Task: estimate the SCAN result for Nb₂MoO₈ in Cmm2, No. 35.
Answer: volume 14.2 Å³ per atom

Task: estimate the PBEsol result for YMnSb₂ in P4/nmm, No. 129.
Answer: volume 22.4 Å³ per atom

Q: What does HISS give for Ni₃CuAl₂ in P3m1, No. 156 ((112̄0) biaxial strain, ε = +2.4%)?
A: The volume is 12.2 Å³ per atom.

Q: What does PET-OMAD-S (machine-learned potential) give for beta-CoGa (uniaxial [001] strain of +2.4%)?
A: The volume is 11.5 Å³ per atom.
As measured, unstrained CoGa (Pm-3m) has a volume of 11.92 Å³/atom (diffraction).

Q: What does PBEsol give for BeZnPb₂As₄ in Ama2, No. 40?
A: The volume is 24.6 Å³ per atom.

Q: What does r2SCAN give for MoCo₃ in P6̄m2, No. 187 (remark: doubtful)?
A: The volume is 12.1 Å³ per atom.
Experiment gives MoCo3 (P63/mmc) a volume of 11.69 Å³/atom (diffraction).

Q: What does r2SCAN give for Zr₄NO in P4̄2₁m, No. 113?
A: The volume is 16.1 Å³ per atom.

Task: estimate the EAM (force field) result for Mo₅W₄Al in P4/mmm, No. 123.
Answer: volume 16.0 Å³ per atom

Task: estimate the PET-OMAD-S+D3(BJ) (machine-learned potential) result for LiGaC₄N₄ in P4̄3m, No. 215.
Answer: volume 20.3 Å³ per atom

Task: estimate the PET-OMat-S (machine-learned potential) result for CaAgBi in P6₃mc, No. 186 (under an applied pressure of 4 GPa).
Answer: volume 25.3 Å³ per atom

Task: estimate the r2SCAN result for SrCoPdO₆ in P3̄1m, No. 162.
Answer: volume 13.1 Å³ per atom

Task: estimate the r2SCAN result for ordered Mg₀.₂₅Cd₀.₇₅S₀.₅Se₀.₅ in R3m, No. 160 ((0001) biaxial strain, ε = +2%).
Answer: volume 21.5 Å³ per atom

Task: estimate the r2SCAN+D4 result for Au₅PS₄Cl₂ in Cm, No. 8.
Answer: volume 22.4 Å³ per atom

Task: estimate the PET-OMat-S (machine-learned potential) result for Ru₄Cu₃Ag₂ in Imm2, No. 44.
Answer: volume 14.1 Å³ per atom

Q: What does PBEsol give for ZrNb₂Ti₃Ge₂Si in Amm2, No. 38 ((010) biaxial strain, ε = +2.4%)?
A: The volume is 16.9 Å³ per atom.

Task: estimate the HSE03 result for HfMnIr₂ in Fm3̄m, No. 225.
Answer: volume 15.9 Å³ per atom